Simulation summary

Calculations on PdPtSTe in Pmm2 with AM05 (remark: doubtful) yield a density of states N(E) averaged over approximately EF ± 0.4 eV of 0.208 states/eV per atom.

With GGA-PBEsol, we obtain for a (001)-oriented surface of NbPS in Immm (t_film = 11.9 Å) a work function Φ of 5.07 eV.

With GGA-PBEsol, we obtain for In2NP in P3m1 a density of states N(E) averaged over approximately EF ± 0.4 eV of 0.118 states/eV per atom.

With LDA, we obtain for the (11-20) surface of Si2CGe in R3m (5.1 Å film) a work function Φ of 4.96 eV.

Calculations on a (001)-oriented surface of wilkmanite (Ni₃Se₄) in C2/m (t_film = 5.3 Å) with GGA-PBEsol yield a density of states N(E) averaged over approximately EF ± 0.2 eV of 0.820 states/eV per atom.

With LDA, we obtain for a (110)-oriented surface of B2 RuAl (t_film = 16.8 Å) (remark: doubtful: it includes the strain energy of another functional's geometry) a surface energy of 2.68 J/m².

As measured, AlAs (F-43m) has a volume of 22.67 Å³/atom (diffraction). With GGA-PBEsol, we obtain for zinc-blende AlAs in F-43m a V/N of 22.9 Å3/atom.

Calculations on a (112̄0)-oriented surface of TiAs in P6₃/mmc (t_film = 3.7 Å) with SevenNet-0 (machine-learned potential) yield a surface energy of 0.88 J/m².

Calculations on a (101)-oriented surface of FeO in P4₂/mmc (t_film = 4.8 Å) with GGA-PBEsol (remark: not the ground state) yield a surface energy of 0.42 J/m².

Calculations on the point defect S_Se (next to 3 Nb) in NbMoSe₄ in P6̄m2 (1 out of 16) with rev-vdW-DF2 yield a substitution energy E_sub of -0.59 eV.

With GGA-PBEsol, we obtain for the point defect Cl_C in V₂InC in P6₃/mmc (12.5% Cl-doped, at a (0001) biaxial strain of +1.5% (ordered structure's axes)) a lattice parameter a of 3.029 Å, a lattice constant c of 13.45 Å, a mean distance between the dopant and its 6 nearest neighbours of 2.203 Å and a change in average atomic volume of 1.021 %.

With GGA-PBE, we obtain for the point defect V_Si× in willemite-II Si₃N₄ in I4̄3d (in the nitrogen-rich limit, using a cell of 28 atoms) (remark: doubtful: it includes the strain energy of another functional's geometry) a defect formation enthalpy ΔHf of 8.03 eV.

With rVV10, we obtain for a nanosheet of r-BN (2L) (remark: doubtful) an average electron effective mass of 0.93 m0.

Calculations on a (101)-oriented surface of BaCo₂As₂ in I4/mmm (t_film = 11.1 Å) with GGA-PBEsol yield a density of states N(E) averaged over approximately EF ± 0.2 eV of 0.830 states/eV per atom.

With GGA-PBE, we obtain for a nanosheet of HfSeTe in P3m1 (2L) a density of states at the Fermi level of 0.226 states/eV per atom.

Calculations on the (001) surface of Mg2Cd in Cmcm (10.1 Å film) with GGA-PBE yield an average distance from each atom to its closest neighbor of 3.082 Å, a geometric slab thickness excluding atomic radii of 8.003 Å and a shortest interatomic distance d_min of 3.045 Å.

Experiment gives SrSi2 (I41/amd) a formation enthalpy of -120.9 kJ/mol (298 K, Knudsen effusion mass spectrometry and weight loss). With PET-MAD-S 1.6+D3(BJ) (machine-learned potential), we obtain for cubic SrSi₂ a ΔHf of -0.45 eV per atom.

Calculations on Ag₅PS₄ICl in Pm with GGA-PBEsol yield a V/N of 21.7 Å3/atom.

With HSE06@PBE, we obtain for the (11-20) surface of CdZnS2 in P3m1 (3.9 Å film) a CBM depth below vacuum of 3.28 eV.

Calculations on a (010)-oriented surface of Fe₅Co in Cmmm (t_film = 4.0 Å) with GGA-PBE yield a surface energy of 2.37 J/m².

Calculations on the point defect S_O (3-fold site) in Au₂ZnSiO₄ in P3̄m1 (1 out of 16) with SCAN (remark: doubtful) yield a density of states N(E) averaged over approximately EF ± 0.4 eV of 0.515 states/eV per atom.

With GGA-PBEsol, we obtain for ordered Cd₀.₂₅Hg₀.₇₅Te in P4̄3m (remark: doubtful) a shear modulus (VRH average) of 11.21 GPa, a Hill-averaged Young's modulus of 30.88 GPa, a polycrystalline Poisson's ratio ν (Hill average) of 0.377, a longitudinal wave velocity of the polycrystalline aggregate of 2.773 km/s, a polycrystalline transverse sound velocity of 1.232 km/s and a Debye temperature derived from elastic moduli of 127.3 K.

Calculations on the (11-20) surface of InAl4Sb5 in R3m (8.9 Å film) with PET-OMat-S (machine-learned potential) yield a surface energy of 0.48 J/m².

With GGA-PBE, we obtain for the point defect Ge_Al in ordered Cd₀.₅Zn₀.₅Al₂O₄ in F4̄3m (dopant: Ge, 12.5%) a calculated maximum gap around the Fermi energy of 2.132 eV and a calculated electronic gap between occupied and empty levels of 0.000 eV.